First-principles data

Formula, Space group, Case, Theory, Result, lab value
SrPbHg6Ti8O24, "R-3, rhombohedral", -, r²SCAN, cell volume per atom 11.7 A^3/atom, -
PdRe2O8, C2221, -, vdW-DF3-opt2, enthalpy of formation -1.42 eV atom⁻¹, -
BiV3O9, C2221, -, DD-r2SCANH with spin-orbit coupling, "DD-r²SCANH direct–fundamental gap difference Eg,dir − Eg 0.07 eV", -
ScSbTe3, "R-3, rhombohedral", -, r2SCAN+D4, cell volume per atom 32.7 A^3/atom, -
LaHS, "P-6m2, hexagonal", "carriers: holes, per-atom: 0.1", r²SCAN, "SC transition temperature (r2SCAN, hole-doped, 0.1 h⁺/atom) 23.4 K; r2SCAN-based critical temperature for superconductivity in anisotropic theory under p-type doping of 0.1 holes per atom 25.7 K; electron-phonon coupling strength calculated with r2SCAN at a hole concentration of 0.1 per atom 1.47; logarithmic average frequency of the Eliashberg function α²F(ω) from r2SCAN with 0.1 doped holes per atom 16.9 meV", -
Mg2Ti3O8, P-1, -, PBE0, cell volume per atom 10.4 A^3/atom, -
BiSc4O5, "I-4m2, tetragonal", -, r²SCAN, cell volume per atom 14.8 A^3/atom, -
Gd2W3O12 (gadolinium tungstate), "Ia-3d, cubic", -, HSE, calculated energy band gap 6.14 eV, -
ZnAl3ZrN5, "R3m, rhombohedral", temperature: 300, "Boltzmann equation in PET-MAD, on a structure that the potential relaxed and DFT didn't", "relative weight of the Wigner coherence term in κ_lat at room temperature (BTE with an ML interatomic potential) 0.78 %; 4ph share of the total scattering rate of heat-carrying phonons at room temperature (phonon BTE with an ML potential) 4.7 %; mean free path above which phonons carry half of the heat at room temperature (Boltzmann transport, machine-learned potential) 37.1 nm; κ_lat (a axis, 300 K, MLIP-BTE) 37.42 W m-1 K-1; MLIP-based phonon thermal conductivity in the b direction at room temperature from Boltzmann transport theory 37.42 W m-1 K-1; c-axis lattice thermal conductivity at room temperature from the Boltzmann transport equation with a machine-learned potential 10.73 W m-1 K-1", -
fluorite CdF2, Fm-3m, -, r²SCAN, cell volume per atom 13.0 A^3/atom, volume 13.03 Å³/atom (diffraction)
Hf2N, P42/mnm, -, r²SCAN, magnetic moment 0.00 μB/atom, -
Ba3MgTe2S3, "Imm2, orthorhombic", (301)-oriented surface, r2SCAN+rVV10, specific surface energy 0.40 J m⁻², -
Na2ZnPbSn4, "Cc, monoclinic", -, HSE, calculated direct band gap 0.76 eV, -
KCuTe2Se2, P212121, -, r²SCAN, density ρ 4.79 g cm⁻³; E_compound − E_competing phases 34 meV per atom; crystal binding energy relative to isolated atoms 2.84 eV atom⁻¹, -
CoNiSi4, "P4/mmm, tetragonal", -, GGA-PBEsol, shear modulus μ 83 GPa; elastic modulus 215 GPa, -
ordered Ga0.5Al1.5S3, "Pc, monoclinic", -, r²SCAN, bulk modulus B 37 GPa, -